## vanadium(III) oxide bromide (space group Pmmn)
r²SCAN+rVV10 results
formation enthalpy: -2.00 eV atom⁻¹

## La3Ir2C2I2 (space group Immm)
r²SCAN+rVV10, from the Fermi surface results
average plasma frequency ωp: 3.92 eV

## ScTiGe (space group P4/nmm)
GGA-PBEsol results
formation enthalpy: -0.77 eV atom⁻¹

## ThVN3 (space group Pmc2_1)
r²SCAN results
calculated bandgap energy: 1.00 eV

## La3V2N6 (space group I4/mmm)
phonons alone in r²SCAN, at 300 K results
300 K mean free path of conduction electrons: 4.8 nm

## SrTa2N4 (space group Cmcm)
r²SCAN results
theoretical density: 9.57 g/cm^3
decomposition energy (negative if stable): 3 meV atom⁻¹
cohesive energy of the solid: 6.57 eV atom⁻¹

## ThBeC (space group P6_3/mmc)
r²SCAN+rVV10 results
total magnetic moment per atom: 0.00 Bohr magnetons per atom

## HgI4 (space group P-4m2)
r²SCAN+rVV10 results
minimum principal-axis plasma energy ħω_p,min: 0.03 eV
planar-surface αs: 48 %
−ε1/ε2 at 633 nm: 0.29
R at 633 nm: 61 %
daylight transmittance at a film thickness of 10 nm: 90 %
polarization-dependent reflectance difference (633 nm): 67 points

## LiPd6ZnIn4 (space group P-3m1)
r²SCAN results
planar-surface αs: 25 %
−ε1/ε2 at 633 nm: 2.11
R at 633 nm: 76 %
daylight transmittance at a film thickness of 10 nm: 61 %
polarization-dependent reflectance difference (633 nm): 0 points
second-highest principal plasma energy divided by the highest: 1

## Ti2Ge2SbTe (space group P4mm)
phonons alone in r²SCAN, at 300 K results
electronic mean free path ℓ at T = 300 K calculated with r²SCAN: 8.2 nm

## RbZn4As3 (space group P4/mmm)
r²SCAN+rVV10 results
average volume per atom: 21.9 Å3/atom
experiment: volume 22.52 Å³/atom (200 K, diffraction)

## SrCaCu4Ga2 (space group R-3m)
r²SCAN+rVV10, from the Fermi surface results
average plasma frequency ωp: 5.83 eV

## MnSn2F6 (space group Ccc2)
r²SCAN results
formation enthalpy: -2.53 eV atom⁻¹

## Nb4CoBe (space group P4/mcc)
r²SCAN results
total magnetic moment per atom: 0.00 Bohr magnetons per atom

## half-Heusler MnPtSn (space group F-43m)
r²SCAN+rVV10 results
theoretical density: 10.38 g/cm^3
decomposition energy (negative if stable): -33 meV atom⁻¹
cohesive energy of the solid: 4.89 eV atom⁻¹
DOS at the Fermi level: 0.56 per eV per atom

## Sr3CaF8 (space group Pm-3m)
r²SCAN results
theoretical density: 4.07 g/cm^3
decomposition energy (negative if stable): 11 meV atom⁻¹
cohesive energy of the solid: 5.44 eV atom⁻¹

## NaZnOF (space group P3m1), temperature: 300
Boltzmann equation in PET-MAD (on a structure that the potential relaxed and DFT didn't) results
mean LTC at 300 K (phonon Boltzmann equation, machine-learned force field): 6.90 W/(m·K)
κph at 300 K along the most thermally conductive direction, from the BTE using a machine learning potential (MLP): 7.50 W/(m·K)
lowest directional lattice thermal conductivity at 300 K from the Boltzmann transport equation with a machine-learning interatomic potential: 5.80 W/(m·K)
anisotropy factor κ_lat(max)/κ_lat(min) at T = 300 K from the BTE with MLIP force constants: 1.29
direction-averaged LTC in the isotopically pure limit at 300 K (MLP-based phonon BTE): 7.00 W/(m·K)
average phonon linewidth as a percentage of frequency at 300 K from a BTE calculation with a machine learning potential (MLP): 2.7 %

## plumbous oxide (space group Ibam)
r²SCAN results
total magnetic moment per atom: 0.00 Bohr magnetons per atom

## LiBiO2 (space group P2/c)
r²SCAN with spin-orbit coupling results
Eg (r2SCAN+SOC): 2.70 eV

## CaPtAs (space group P63/mmc)
PBEsol, harmonic results
lowest zone-centre optic phonon wavenumber calculated with PBEsol (negative when imaginary): 52 cm^-1
PBEsol maximum zone-center phonon frequency without the nonanalytic term: 233 cm^-1
lowest phonon frequency at cell-doubling q-points (PBEsol, negative if imaginary): 36 cm^-1
GGA-PBEsol frequency of the leading phonon instability (negative, 0 if absent): 0 cm^-1
ω_max (PBEsol phonons): 253 cm^-1
PBEsol mean phonon frequency ⟨ω⟩: 133 cm^-1

## Rb2CaCl4 (space group I4/mmm)
HSE results
calculated bandgap energy: 6.27 eV

## RbAgSe (space group Pnma)
r²SCAN results
electronic dielectric constant: 3.64

## CuTe2I (space group P21/c)
r²SCAN+rVV10 results
electron effective mass for density of states calculations: 1.77 mₑ
electron effective mass in the lightest direction: 0.83 mₑ
m*e along the heaviest axis: 2.08 mₑ
interband spacing to the next-higher band at the electron band edge: 0.12 eV
hole DOS mass: 7.92 mₑ
minimum eigenvalue of the hole effective-mass tensor: 2.32 mₑ

## La3CuGeO7 (space group P63)
r²SCAN results
dh: 1.8 pC/N
lowest eigenvalue of the piezoelectric strain tensor d_3jk (field along polar axis 3): -4.8 pC/N
largest shear component of the piezoelectric tensor dij: 13.1 pC/N
max. thickness-shear k²: 2.7 %

## Zr2Si3 (space group Pmmn)
r²SCAN results
theoretical density: 5.17 g/cm^3
decomposition energy (negative if stable): 6 meV atom⁻¹
cohesive energy of the solid: 5.86 eV atom⁻¹
DOS at the Fermi level: 0.31 per eV per atom

## Ca3O2(OH)2 (space group R-3m)
HSE results
calculated bandgap energy: 5.94 eV

## TlPaOCl4 (space group C2/m)
r²SCAN+rVV10, harmonic results
r2SCAN-calculated lowest optical vibrational frequency at Γ (minus sign for imaginary modes): 21 cm^-1
highest q = 0 phonon frequency from the analytic part of the r2SCAN dynamical matrix: 438 cm^-1
min. cell-doubling phonon freq. (r2SCAN, imaginary as negative): 13 cm^-1
r²SCAN minimum phonon frequency (negative if imaginary, otherwise set to 0): 0 cm^-1
highest frequency in the r²SCAN phonon dispersion: 683 cm^-1
mode-averaged phonon frequency ω_avg from the r2SCAN meta-GGA: 156 cm^-1

## BaAs4O6S (space group P6/mmm)
rev-vdW-DF2 results
theoretical density: 4.76 g/cm^3

## BaSrPd (space group P2_13)
r²SCAN+rVV10 results
formation enthalpy: -0.39 eV atom⁻¹

## OsO2Cl (space group Cmcm)
r²SCAN, for the best-conducting or the mean polarisation results
remark: above a zero of ε1 at 3.27 eV that is too damped to count
energy of the lowest-lying plasmon mode for the most conducting or the mean polarization: 5.26 eV

## KClF2 (space group R-3m)
HSE results
average volume per atom: 18.6 Å3/atom

## Na2NiP2 (space group Cmcm)
r²SCAN results
electronic dielectric constant: 14.69